Computed values

[rev-vdW-DF2] trigonal Ge2Ti2Te5 [P-3m1], +2% strain applied along the [11-20] axis: cell length a = 3.817 Å, cell length c = 18.38 Å, theoretical density = 6.226 g/cc, mean nearest-neighbour distance = 2.822 Å, min. Ge–1NN distance = 2.918 Å, maximum distance from Ge to its first-shell neighbors = 3.258 Å
[WC] trigonal Cd2MgF6 [P-3m1]: ΔH_f = -2.54 eV atom⁻¹
[rev-vdW-DF2] trigonal Hf2Zr3S7Se3 [P3m1], (0001)-plane biaxial strain: +3%: electron effective mass m* = 0.92 mₑ
[DFT (PBE)] CoAgAl [P3m1]: theoretical density = 7.386 g/cc, mean nearest-neighbour distance = 2.548 Å, cell length a = 2.806 Å, cell length c = 6.391 Å, ⟨d_NN⟩ (Ag site, 12-fold coordination) = 2.804 Å
[DFT (PBEsol)] monoclinic H4MgO2Cl2 [C2/m]: volume per atom = 12.4 A^3/atom [measured: volume = 12.65 Å³/atom (298 K, diffraction)]
[DFT-LDA] Mo4S3 [R-3m]: computed band gap E_g = 0.00 eV
[DFT (PBE)] monoclinic SbNb2VO10 [Pm]: ΔH_f = -2.17 eV atom⁻¹
[DFT (PBE)] orthorhombic Ag5CuGaSn [Pmm2], +1.5% strain applied along the [100] axis: maximum distance from Ga to its first-shell neighbors = 2.965 Å, average strain perpendicular to the loading direction = -0.517 %
[PET-OMAD-S+D3(BJ) (machine-learned potential)] rhombohedral KLi6BiO6 [R-3m], +0.5% strain applied along the [1-100] axis: strain energy = 0.081 meV/atom, uniaxial tensile stress (negative in compression) = 0.498 GPa
[Stillinger-Weber (force field)] MoSSe, two-dimensional structure, ε_biax = +2% in plane: strain energy = 9.037 meV/atom, average in-plane stress (tensile positive) = 2.303 N/m
[DFT-LDA] MoAg [Cmmm]: ΔH_f = 0.44 eV atom⁻¹
[DFT (PBE)] LiInTe2 [P3m1], +1.5% biaxial strain in the (0001) plane (remark: without LO-TO splitting): highest Γ-point phonon frequency = 340 cm⁻¹